{"compound": "Bi4S7Sn", "space_group": "P-3m1, trigonal", "system": "+2.4% uniaxial deformation along [11-20], cell otherwise fixed", "method": "DFT (LDA)", "strain energy per atom [meV/atom]": 4.509, "tension-positive uniaxial stress [GPa]": 2.443}
{"compound": "MgLu2GeO6", "space_group": "R-3", "method": "AM05", "harmonic mean of the directional hole effective masses [m0]": 1.973}
{"compound": "O6STe", "space_group": "R-3, rhombohedral", "method": "DFT (LDA)", "bulk elastic modulus [GPa]": 151}
{"compound": "Br2F4Rb2Te", "space_group": "I4/mmm, tetragonal", "method": "hybrid DFT (HSE06)", "computed E_gap [eV]": 3.20}
{"compound": "Cd4Hg3MgTe8", "space_group": "P3m1, trigonal", "method": "hybrid DFT (HSE06)", "computed E_gap [eV]": 0.78}
{"compound": "Cu2O", "space_group": "Pn-3m", "system": "+1.5% uniaxial strain along [110]", "method": "DFT (r2SCAN)", "remark": "without LO-TO splitting", "highest-frequency Γ mode without LO–TO splitting [cm^-1]": 649, "observed": "unstrained Cu2O (cuprite, Pn-3m): highest zone-centre phonon 605 cm⁻¹ (single crystal, infrared reflectance with Kramers-Kronig transformation)"}
{"compound": "LaOI", "space_group": "P4/nmm", "method": "DD-r²SCANH", "computed Eg (direct) [eV]": 5.357, "observed": "optical gap 4.82 eV (powder, diffuse reflectance edge)"}
{"compound": "BaCu2S2", "space_group": "I41/amd", "method": "DFT (PBEsol)", "remark": "without LO-TO splitting", "highest-frequency Γ mode without LO–TO splitting [cm^-1]": 401}